DFT results

Within HSE06+D3, zinc-blende ZnTe is found to have a V/N of 27.6 Å^3/atom. Experiment gives it a volume of 28.22 Å³/atom (diffraction).
NaMg2 in Fd-3m was studied in r²SCAN, where its V/N equals 27.7 Å^3/atom.
Within r2SCAN+rVV10, FeIn2Se3S in P4_1 is found to have a V/N of 23.7 Å^3/atom.
Within r²SCAN, Ni4Si3 in Pnma is found to have a V/N of 11.4 Å^3/atom.
Within r²SCAN, MgMnN2 in R-3m (no spin) is found to have a V/N of 8.6 Å^3/atom.
Within r²SCAN, CuSiS in P-3m1 (no spin) is found to have a V/N of 17.8 Å^3/atom.
Within r2SCAN+rVV10, ScMg3TiSb4 in C2 is found to have a V/N of 26.2 Å^3/atom.
Bi2TeSe5 in P-3 was studied in r2SCAN+rVV10, where its V/N equals 29.1 Å^3/atom.
Within r²SCAN, ScV2Ge in P4/mmm is found to have a V/N of 17.1 Å^3/atom.
CoPt2Te4 in Fd-3m was studied in r2SCAN+rVV10, where its V/N equals 23.5 Å^3/atom.
Zn3NiTe5 in P2_1 was studied in r2SCAN+rVV10, where its V/N equals 26.4 Å^3/atom.
Within r²SCAN, Sc2Co3Ni5 in R3m is found to have a V/N of 12.6 Å^3/atom.
Within r2SCAN+rVV10, WP2Se7 in P-1 is found to have a V/N of 26.3 Å^3/atom.
Within r2SCAN+rVV10, KAg3Te2 in C2/m is found to have a V/N of 27.1 Å^3/atom. Measurements on it find a volume of 27.66 Å³/atom (diffraction).
Mn2F3 in F-43m was studied in HSE06, where its V/N equals 20.5 Å^3/atom.
Within r2SCAN+rVV10, ScSb in P6_3/mmc is found to have a V/N of 25.7 Å^3/atom. As measured, ScSb (Fm-3m) has a volume of 25.14 Å³/atom (diffraction).
Zr4TaW2Tc3C5 in P4/mmm was studied in r²SCAN, where its V/N equals 13.4 Å^3/atom.
Within r2SCAN+rVV10, AlTiS3 in R32 (spin-restricted) is found to have a V/N of 17.7 Å^3/atom.
Within r²SCAN, Ti2RhCu2Ge2Si2 in P4mm is found to have a V/N of 14.4 Å^3/atom.
Within r2SCAN+U, Y3MnO6 in Ibca is found to have a V/N of 13.9 Å^3/atom.
Within r2SCAN+U, MgCoPdO3 in R3m is found to have a V/N of 10.2 Å^3/atom.
Within r²SCAN, GeRu2O5 in P-1 is found to have a V/N of 11.2 Å^3/atom.
Within r²SCAN, SnSi5 in P2_1/m is found to have a V/N of 22.1 Å^3/atom.
Within r2SCAN+rVV10, Sc2Sn3N4 in R3m is found to have a V/N of 14.8 Å^3/atom.
Ni3AlO6 in P-3m1 was studied in r²SCAN, where its V/N equals 9.8 Å^3/atom.
Within r2SCAN+rVV10, SmBiMoO5 in P-1 is found to have a V/N of 15.3 Å^3/atom.
Within r²SCAN, orthorhombic MgSiN2 in Pna21 is found to have a V/N of 10.6 Å^3/atom.
Within r²SCAN, SrScBrO6 in P312 is found to have a V/N of 13.7 Å^3/atom.
Within r2SCAN+rVV10, orthorhombic SnSe in Pnma is found to have a V/N of 27.2 Å^3/atom. In experiments on SnSe (Fm-3m), the volume is 27.27 Å³/atom (diffraction).
LaMgGaTe4 in Ama2 was studied in r2SCAN+rVV10, where its V/N equals 32.0 Å^3/atom.
Within r2SCAN+rVV10, GeSb2S7 in P-1 is found to have a V/N of 30.1 Å^3/atom.
Within r²SCAN, Lu4O5 in Pbca is found to have a V/N of 15.5 Å^3/atom.